Computed values

| Formula | Symmetry | Functional | Remark | Result | measured |
|---|---|---|---|---|---|
| B2O3 | P2_1/m, #11 | r2SCAN+rVV10 | - | compression modulus 38 GPa | B2O3 (Cmc21): bulk modulus = 169 GPa (powder, synchrotron X-ray diffraction in a diamond anvil cell) |
| ordered InAs0.25P0.75 | I-42m, #121 | r²SCAN | - | enthalpy of formation -0.38 eV/atom | - |
| CsTaS3 | P2_12_12_1, #19 | r2SCAN+rVV10 | - | compression modulus 20 GPa | - |
| LiInCr4O8 | F-43m | r²SCAN | - | net magnetic moment μ 0.00 μ_B/atom | - |
| NdMn6Ge6 | P6/mmm, #191 | r²SCAN | 4f moments left out; the magnetic order is undecided | maximum local magnetic moment 2.51 Bohr magnetons; μ0M 0.00 T; absolute spin polarisation at the Fermi level 0.0 %; lowest energy among non-FM spin configurations, referenced to FM -14 meV per magnetic atom | - |
| Cs2PbCl6 | Fm-3m, #225 | r²SCAN | - | ion-clamped dielectric constant (r²SCAN) 3.16 | - |
| ScP3O9 | Cc, #9 | DD-r2SCANH | - | difference between the lowest direct and fundamental band gaps (E_dir − Eg) in DD-r2SCANH 0.00 eV | - |
| Tl3PS4 | P-1, #2 | r2SCAN+rVV10 | - | compression modulus 23 GPa | - |